Computed values

Task: estimate the LAK result for BaCu3O12Ru4 [Im-3] (remark: doubtful).
Answer: volume per atom 11.0 Å³/atom

Task: estimate the PBE result for cubic perovskite ScLaO3 [Pm-3m].
Answer: volume per atom 13.5 Å³/atom
Experimentally, ScLaO3 (Pnma) has a volume of 13.31 Å³/atom (diffraction).

Task: estimate the WC result for HfSi5Ge6 [Cm].
Answer: volume per atom 22.8 Å³/atom

Q: What does PBE give for Pb2ZrTiO6 [Pmm2]?
A: The volume per atom is 14.3 Å³/atom.